Q: What does rVV10 give for ZnPbSe2 (space group P3m1, no. 156)?
A: The calculated smallest direct gap is 1.163 eV.

Task: estimate the PBE+D3(BJ) result for NbSSe (space group R3m, no. 160) ((0001) in-plane biaxial strain of +0.8%).
Answer: volume 19.9 Å³ per atom

Q: What does PBE give for a sheet of HfSSe?
A: The electron affinity is 5.14 eV.

Task: estimate the rev-vdW-DF2 result for GeTe (space group P6_3mc, no. 186).
Answer: energy of formation 0.08 eV per atom
Experiment gives GeTe (R3m) a formation enthalpy of -49.6 kJ/mol, or -0.257 eV per atom (at 298 K).

Task: estimate the r2SCAN+rVV10 result for NbWSe3Te (space group P3m1) (-3% biaxial strain in the (0001) plane).
Answer: density of states within about 0.2 eV of the Fermi level 0.792 states/eV per atom, energy relative to the unstrained cell 26.23 meV/atom and mean in-plane stress, positive in tension -5.755 GPa

Task: estimate the PBEsol result for TiHfY2O7 (space group Cm, no. 8) (remark: doubtful).
Answer: mean electron mass 4.78 electron masses

Task: estimate the PBE result for LiNa2F3 (space group P-3m1, no. 164) ((0001) in-plane biaxial strain of +1%).
Answer: energy relative to the unstrained cell 0.412 meV/atom and mean in-plane stress, positive in tension 1.009 GPa

Task: estimate the GLLB-SC result for fluorite-type MgF2.
Answer: calculated smallest direct gap 12.17 eV
Experiment gives MgF2 (P42/mnm) an optical gap of 11.8 eV (single crystal, approximate one-photon absorption edge).

Task: estimate the PBE result for Ni3Zr2Ca2O8 (space group I4/mmm, no. 139).
Answer: density of states within about 0.4 eV of the Fermi level 0.486 states/eV per atom

Task: estimate the PBE result for fluorite-type In2Pt.
Answer: elastic constant C44 28.83 GPa, Poisson's ratio (Hill average) 0.361, longitudinal speed of sound in a polycrystal 3.499 km/s, transverse speed of sound in a polycrystal 1.631 km/s and elastic Debye temperature 193.2 K

Q: What does MEAM (force field) give for NiMnCoFe (space group Pmmm, no. 47)?
A: The volume is 11.5 Å³ per atom.

Task: estimate the PBEsol result for Ni5Pt4Fe3 (space group Amm2, no. 38).
Answer: lattice constant a 3.667 Å, lattice constant b 15.59 Å, lattice constant c 5.199 Å, density 13.87 g/cm³, mean distance to the nearest neighbour 2.515 Å and shortest distance from Ni to its first shell of neighbours 2.434 Å

Task: estimate the PBEsol result for alpha′-Ag3In (space group Pm-3m).
Answer: bulk modulus 104 GPa

Q: What does PBE give for spinel In2CdO4 ((001) biaxial strain, ε_∥ = +2.4%, ε_⊥ = 0)?
A: The calculated band gap is 0.69 eV.

Q: What does HSE06@PBE give for Li3AsO4 (space group Pmn21) (+1.5% biaxial strain in the (001) plane)?
A: The calculated band gap is 5.97 eV.

Q: What does PET-OMat-S (machine-learned potential) give for VTa2O6 (space group P-42_1m, no. 113)?
A: The lowest optical phonon at the zone centre (negative if imaginary) is 74.99 cm⁻¹.

Task: estimate the SevenNet-l3i5 (machine-learned potential) result for TiAl2PbO6 (space group I-42m, no. 121).
Answer: volume 10.3 Å³ per atom

Q: What does PBE give for Pd2Ge (space group P6_3/mmc, no. 194) (lattice parameters set to Ni2Ge values)?
A: The density of states within about 0.2 eV of the Fermi level is 0.357 states/eV per atom.

Task: estimate the r2SCAN result for HfZn2SiO6 (space group P2_1/c, no. 14).
Answer: volume 9.7 Å³ per atom

Task: estimate the PBEsol result for GeSi3 (space group P3m1, no. 156) (at a pressure of 2 GPa).
Answer: volume 20.3 Å³ per atom

Q: What does PBEsol give for MnS (space group I-4m2, no. 119) ((001) in-plane biaxial strain of -2.25%)?
A: The largest spin moment on one atom is 3.858 μB.
Measurements on unstrained MnS (α, Fm-3m) find an ordered moment of 5 μB (for Mn, low temperature, neutron diffraction).

Q: What does MACE-MPA-0 (machine-learned potential) give for SnBi2S2Te2 (space group I-4m2)?
A: The energy of formation is -0.15 eV per atom.

Q: What does PBE+U give for Mn2Mo2O7 (space group Fdd2)?
A: The volume is 14.1 Å³ per atom.

Q: What does PBE give for zinc-blende SiC (remark: doubtful: it includes the strain energy of another functional's geometry)?
A: The energy of formation is -0.27 eV per atom.
When it is measured, the formation enthalpy is -65.3 kJ/mol (β, cubic, 298 K).

Q: What does PBEsol give for Zn2Cd3S3Se2 (space group R3m, no. 160)?
A: The calculated smallest direct gap is 1.042 eV.

Task: estimate the HSE06@PBE result for SbSI (space group Pnma, no. 62).
Answer: calculated smallest direct gap 2.324 eV
In experiments on it, the smallest direct gap is 1.88 eV (paraelectric, along c, 298 K, E parallel to c, absorption edge).

Q: What does PBE give for ZnHgS2 (space group P3m1, no. 156)?
A: The lattice constant a is 4.021 Å, the lattice constant c is 6.690 Å, the density is 5.850 g/cm³ and the mean distance to the nearest neighbour is 2.419 Å.

Q: What does LDA give for GeBiSbS4 (space group R3m, no. 160) (remark: doubtful: the gap is so narrow that the bands may be inverted)?
A: The hole mass (harmonic mean over directions) is 0.266 m_e.

Q: What does SevenNet-0 (machine-learned potential) give for ZrHfSrBaO6 (space group Pmmm, no. 47)?
A: The volume is 14.8 Å³ per atom.

Q: What does PBE give for Cd4Co6B (space group P6_3/mmc, no. 194)?
A: The energy of formation is 0.17 eV per atom.

Task: estimate the PBE result for wolframite WNiO4 (under uniaxial strain of +1.2% in the [100] direction).
Answer: lattice constant a 4.670 Å, lattice constant b 5.687 Å, lattice constant c 4.952 Å, density 7.740 g/cm³, mean distance to the nearest neighbour 1.899 Å and shortest distance from Ni to its first shell of neighbours 2.049 Å
Measurements on WNiO4 (P2/c) find a = 4.599, b = 5.664, c = 4.91 Å (powder X-ray diffraction, on the paper's own axes).

Q: What does GLLB-SC give for SnAg3P7 (space group P2_1/m, no. 11)?
A: The mean electron mass is 0.34 electron masses.